Computed values

selenious anhydride (P42/mbc, No. 135) was studied in HSE06, where its theoretical smallest direct gap equals 5.57 eV.
Within r2SCAN, titanium aluminium carbide 312 (P63/mmc, No. 194) is found to have a binding energy per atom relative to free atoms of 6.36 eV atom⁻¹.
rock-salt calcium monotelluride (Fm-3m, No. 225) (on the r2SCAN+rVV10 structure) was studied in HSE06 with spin-orbit coupling, where its theoretical smallest direct gap equals 3.26 eV.
C15 ZrCr2 (Fd-3m) was studied in r²SCAN+D4, where its isotropic shear modulus equals 58.1 GPa, its effective isotropic Young modulus Y equals 138 GPa and its isotropic transverse contraction ratio equals 0.184.
Within rVV10, Zr5Ge3 (zirconium germanide) (P63/mcm, No. 193) is found to have a formation energy of -0.73 eV atom⁻¹.
Within r²SCAN+D3, ilmenite-type nickel titanium oxide is found to have a theoretical band gap of 2.36 eV.
lillianite (Pb3Bi2S6) was studied in rev-vdW-DF2, where its theoretical smallest direct gap equals 0.70 eV.
In the lab, AgTe (Pnma) shows a volume of 25.74 Å³/atom (diffraction). Within SCAN, AgTe (silver telluride) (Pnma, No. 62) (remark: it relaxed far from the starting structure) is found to have a mean atomic volume of 26.0 Å³ per atom.
When AuCl3 (P21/c) is measured, a = 6.57, b = 11.04, c = 6.44 Å (X-ray cell quoted from Acta Cryst. 11, on the paper's own axes). auric chloride (P21/c, No. 14) was studied in B3LYP (remark: it relaxed far from the starting structure), where its a equals 11.223 Å, its b equals 12.512 Å, its length of lattice vector c equals 7.190 Å and its crystallographic angle β equals 114.03 °.
Experiment gives TiNiSn (F-43m) a Debye temperature of 417 K (calorimetric, low-temperature specific heat). Within RPBE, half-Heusler TiNiSn (F-43m) is found to have a longitudinal wave velocity v_l of 5.40 km/s, a transverse acoustic velocity of 3.06 km/s and a θ_D of 386 K.
Experiment gives CdGeP2 (I-42d) a band gap of 1.72 eV (chalcopyrite, 298 K, direct). chalcopyrite cadmium germanium diphosphide (on the r2SCAN structure) was studied in TASK, where its theoretical band gap equals 1.84 eV.
In the lab, TiO2 (P42/mnm) shows a formation enthalpy of -3.261 eV/atom (rutile, 298 K). rutile TiO2 (P42/mnm) was studied in BEEF-vdW, where its formation energy equals -3.02 eV atom⁻¹.
Within G0W0 from r²SCAN, MgFe2O4 (Imma) (on the r2SCAN+U structure) is found to have a theoretical smallest direct gap of 2.85 eV.
SCOC (I4/mmm, No. 139) was studied in r²SCAN+D3, where its formation energy equals -2.44 eV atom⁻¹.
Within QSGW, CaNb2O6 (Pbcn) (on the r2SCAN structure) is found to have a theoretical smallest direct gap of 6.93 eV.
When SrMgSnSe4 (orthorhombic) is measured, the band gap is 1.8 eV. Within r²SCAN0, SrMgSnSe4 (strontium magnesium tin selenide) (Fdd2, No. 43) is found to have a theoretical band gap of 3.91 eV.